compound  space group  method  volume per atom [Å³/atom]  lab value
Sr₃CaAu₆Ag₂  F222  CHGNet 0.3.0 (machine-learned potential)  25  -
zinc aluminum selenide  R3m  rev-vdW-DF2  23  ZnAl2Se4 (I-4): volume = 23.58 Å³/atom (diffraction)